First-principles data

[RS-DDH] monoclinic ordered Si1.5Ge0.5C3 (Cm, #8), under biaxial strain of +0.75% in the (100) plane: computed smallest direct gap = 1.748 eV
[PBEsol0] tetragonal ordered Zn0.8Cd0.2S (I-4m2, #119): computed smallest direct gap = 3.517 eV; vs lab value: Zn0.8Cd0.2S (alloy, F-43m): band gap = 3.25 eV (film, 190 nm, optical absorption)
[PBEsol+D3(BJ)] CuAl2AsSe2 (I-4m2): computed smallest direct gap = 0.673 eV
[r2SCAN] tetragonal AgAuZnSiSe4 (I-4, #82): computed smallest direct gap = 0.454 eV